BiTeI in P63mc; rVV10; formation energy: -0.53 eV/atom; vs observed: BiTeI (P3m1): formation enthalpy = -82.58 kJ/mol (298 K, EMF data of Aliev and Babanly 2008)
CaLaAuSi3 in Amm2; rSCAN (remark: doubtful: it includes the strain energy of another functional's geometry); formation energy: -0.71 eV/atom
CuScF2Cl2 in P4mm; PET-MAD-S 1.6 (machine-learned potential) (remark: doubtful: it includes the strain energy of another functional's geometry); formation energy: -2.44 eV/atom
AlBNAs in P-6m2; r²SCAN+D3(BJ); formation energy: -0.31 eV/atom
YSc2Al3N6 in Cm; PBEsol; formation energy: -1.50 eV/atom
WTaNbC3 in P3m1; MS2 (remark: doubtful: it includes the strain energy of another functional's geometry); formation energy: -0.29 eV/atom
BaCaTi2O6 in Amm2; PBEsol; formation energy: -3.21 eV/atom
LaB6 in Pm-3m; PET-MAD-S 1.6 (machine-learned potential); formation energy: -0.61 eV/atom; vs observed: formation enthalpy = -400 kJ/mol (cubic hexaboride)
TaSbO5 in Pmma; revTPSS (remark: doubtful: it includes the strain energy of another functional's geometry); formation energy: -2.00 eV/atom
La2Ag4MgIn in P4/mmm; PBE; formation energy: -0.32 eV/atom
Ge4NH4Br, isolated sheet; PBEsol; formation energy: 0.24 eV/atom
ordered Nb0.5Ta0.5C in P4/mmm; PBE; formation energy: -0.64 eV/atom
NbMoCo6 in P4/mmm; PBEsol (remark: doubtful: it includes the strain energy of another functional's geometry); formation energy: -0.12 eV/atom
ordered Ti0.2Zr0.8N in Immm; SevenNet-0 (machine-learned potential); formation energy: -1.70 eV/atom
GeBi3SbTe7 in P3m1; rev-vdW-DF2; formation energy: -0.18 eV/atom
W2In2BC in Amm2; revPBE (remark: doubtful: it includes the strain energy of another functional's geometry); formation energy: 0.41 eV/atom